Simulation summary

* ScSbSeSTe, two-dimensional (2D) nanosheet: DFT (PBE) heat of formation -0.85 eV/atom
* CdZnSe2 in R3m: HSE06@PBE calculated lowest direct bandgap 1.701 eV [measured: CdZnSe2 (alloy, F-43m): band gap 2.1 eV (experimental value quoted from Adachi's 2009 compilation)]